Simulation summary

* Al2 Ga1 Pd3 Zr3 (Ama2): r2SCAN heat of formation -0.8 eV per atom
* As1 Sb1 Sc1 (P4/nmm): SevenNet-0 (machine-learned potential) heat of formation -0.6 eV per atom
* Au8 Hf3 Ta1 (Immm): r2SCAN+SOC (remark: doubtful: it includes the strain energy of another functional's geometry) heat of formation -0.4 eV per atom
* Pt3 Sn1 (Fm-3m): HSE06 heat of formation -0.4 eV per atom [measured: Pt3 Sn1 (Pm-3m): formation enthalpy -200 kJ/mol (give or take 0.022, at 298 K, by direct calorimetry)]
* Al1 Ba4 (I4/m): PET-OMAD-S (machine-learned potential) heat of formation -0.1 eV per atom
* PtHg5 (P-62m): HSE06 (remark: doubtful: it includes the strain energy of another functional's geometry) heat of formation 0.1 eV per atom
* Mo1 Pt1 Sn1 Te6 (P3m1): MACE-MPA-0 (machine-learned potential) (remark: doubtful: it includes the strain energy of another functional's geometry) heat of formation -0.1 eV per atom
* Nb1 S2 Se4 V2 (P3m1), ferromagnetic order: LDA (remark: doubtful: it includes the strain energy of another functional's geometry) heat of formation -1.0 eV per atom
* Al2 N1 P1 (Pmma): LDA (remark: doubtful: it includes the strain energy of another functional's geometry) heat of formation -0.7 eV per atom
* Pb2CdSnTe4 (P2/m): SevenNet-l3i5 (machine-learned potential) heat of formation -0.4 eV per atom
* ordered InSn0.5Ge0.5Te2 (P-1), P-1 configuration: MACE-MPA-0 (machine-learned potential) heat of formation -0.3 eV per atom
* Co3 Mn4 Pt1 (P4/mmm): HSE06 (remark: doubtful: it includes the strain energy of another functional's geometry) heat of formation -0.1 eV per atom